Computed values

r2SCAN run on BaSrHfPbO6 [Pmm2] (remark: doubtful) finished: conduction-band effective mass = 0.30 m_0
r2SCAN run on ordered Hf0.5Zr0.5S2 [Pmmn, #59] finished: enthalpy of formation = -1.56 eV atom⁻¹
GFN1-xTB (tight binding) run on ordered Si0.5Ge0.5 [Ama2, #40], +2% uniaxial strain along [010], other dimensions held finished: lowest zone-center optical phonon frequency (negative if imaginary) = 62.67 cm^-1
PET-OMat-S (machine-learned potential) run on HfTi2NiSi4 [Pm, #6], -2% biaxial strain in the (010) plane finished: energy difference ΔE with respect to the unstrained lattice = 8.609 meV per atom, mean in-plane stress (negative in compression) = -4.789 GPa
PBE+U run on TiO2 [P42/nmc] finished: V/N = 10.3 Å^3/atom [expt.: TiO2 (P42/mnm): volume 10.41 Å³/atom (diffraction)]
PBE run on ordered Si0.5Ge0.25Sn0.25 [R3m, #160], -1.5% biaxial strain in the (10-10) plane finished: V/N = 24.3 Å^3/atom
PBE run on KSbO2 [R-3m, #166] finished: V/N = 17.1 Å^3/atom
Stillinger-Weber (force field) run on WSSe, freestanding sheet, +2% biaxial strain in its plane (remark: without LO-TO splitting) finished: highest-frequency Γ mode without LO–TO splitting = 483 cm^-1
MACE-MPA-0 (machine-learned potential) run on MgGa2N2 [R-3m, #166] finished: elastic stiffness coefficient c44 = 20.42 GPa, Poisson's ratio (Hill) = 0.273, isotropic aggregate V_P = 5.206 km s⁻¹, speed of sound (shear waves, polycrystal) = 2.907 km s⁻¹, Debye temperature Θ_D from the average sound velocity = 421.9 K
PBE run on ZrAl [R-3m, #166], on the lattice of TiAl finished: DOS within ~0.2 eV of E_F = 0.815 states/eV per atom, ⟨v_F⟩ = 5.037 10⁵ m/s
PBE run on ordered Zr0.5Hf0.5O2 [P-4m2, #115], +3.6% uniaxial strain along [110] finished: average high-frequency dielectric constant = 5.289
PET-OMAD-S+D3(BJ) (machine-learned potential) run on CaGa4O7 [C2/c, #15], +1% biaxial strain in the (001) plane finished: V/N = 13.4 Å^3/atom [expt.: unstrained CaGa4O7 (C2/c): volume 13.36 Å³/atom (diffraction)]
SevenNet-l3i5 (machine-learned potential) run on TiMoSi4 [Amm2, #38], +2.4% biaxial strain in the (100) plane finished: V/N = 14.5 Å^3/atom
PBEsol run on Ag3Sb [Pm-3m], at 10 GPa finished: a = 4.095 Å, mass per unit volume = 10.77 g/cc, mean NN distance = 2.895 Å, distance from antimony to the closest atom in its first coordination shell = 2.895 Å, longest center-to-vertex distance in the Sb coordination polyhedron = 2.895 Å, volumetric strain = -7.638 % [expt.: Ag3Sb (dyscrasite, Pmm2) at ambient pressure: density 9.76 g/cm³ (calculated from X-ray cell)]
HSE06@PBE run on cassiterite (SnO2), -1.2% biaxial strain in the (110) plane finished: theoretical bandgap = 2.60 eV [expt.: unstrained SnO2 (P42/mnm): band gap 3.6 eV (bulk)]
PW91 run on Cs2Pb2Cl5Br [Cmmm, #65] (remark: doubtful: it includes the strain energy of another functional's geometry) finished: enthalpy of formation = -1.54 eV atom⁻¹
HSEsol run on CuIn5Se8 [P-42m, #111] finished: theoretical lowest direct bandgap = 1.018 eV [expt.: CuIn5Se8 (P-42m): band gap 1.32 eV (film)]
PBEsol run on In5BN6 [Cm, #8] finished: V/N = 13.7 Å^3/atom
GLLB-SC run on Cd3Be3S5Se [P3m1, #156], +1% uniaxial strain along [0001] finished: theoretical lowest direct bandgap = 2.893 eV
r2SCAN run on InCu7O4 [C2/m, #12], +2.25% biaxial strain in the (001) plane finished: longest center-to-vertex distance in the O coordination polyhedron = 1.865 Å, out-of-plane strain normal to (001) = -3.708 %
PBE run on In3Al3As2Sb4 [Cm, #8], +1.5% uniaxial strain along [001] finished: longest center-to-vertex distance in the Al coordination polyhedron = 2.798 Å, average Poisson strain = -0.401 %
r2SCAN run on Sr2HfNbO6 [I4/m, #87] (remark: doubtful: it includes the strain energy of another functional's geometry) finished: enthalpy of formation = -3.40 eV atom⁻¹
LDA run on LiCa2LaTi4O12 [I4/mmm, #139], at 4 GPa (remark: doubtful) finished: m_h* (harmonic average over directions) = 1.998 m_0
r2SCAN run on Nb2V2CN3 [Imm2, #44], -1.5% uniaxial strain along [001] finished: V/N = 9.8 Å^3/atom
rev-vdW-DF2 run on γ-TiCu, at 8 GPa finished: DOS within ~0.2 eV of E_F = 0.585 states/eV per atom, ⟨v_F⟩ = 3.917 10⁵ m/s
PBE+D3(BJ) run on Bi2SbTe3 [P3m1], +1.2% uniaxial strain along [1-100] finished: average Poisson strain = -0.405 %
PBE run on KNaNiF4 [Fmm2, #42], at 5 GPa finished: maximum site-projected spin moment = 1.560 Bohr magnetons
MEAM (force field) run on Ir [Im-3m] (remark: doubtful: the cell is unstable against strain in DFT) finished: K_0 = 261 GPa [expt.: Ir (fcc, Fm-3m): bulk modulus 341 GPa (300 K, neon pressure medium, to 70 GPa, XRD compression)]
PBEsol run on ordered W0.5Mo0.5Si2 [C2/m, #12], -3% uniaxial strain along [001] finished: a = 8.445 Å, lattice parameter b = 3.225 Å, lattice parameter c = 6.204 Å, mass per unit volume = 8.287 g/cc, mean NN distance = 2.585 Å, distance from molybdenum to the closest atom in its first coordination shell = 2.584 Å
r2SCAN run on Lu2AgTl [Fm-3m, #225] finished: DOS within ~0.2 eV of E_F = 0.505 states/eV per atom, ⟨v_F⟩ = 4.084 10⁵ m/s
r2SCAN+D3(BJ) run on Ga4TeSeS2, sheet, +1% biaxial strain in its plane (remark: doubtful) finished: E_vac − E_VBM = 5.91 eV
r2SCAN run on Mg2In2O5 [P63/mmc], -2% biaxial strain in the (11-20) plane finished: a = 3.416 Å, lattice parameter c = 22.20 Å, mass per unit volume = 5.197 g/cc, mean NN distance = 1.999 Å, distance from indium to the closest atom in its first coordination shell = 1.991 Å, longest center-to-vertex distance in the In coordination polyhedron = 2.256 Å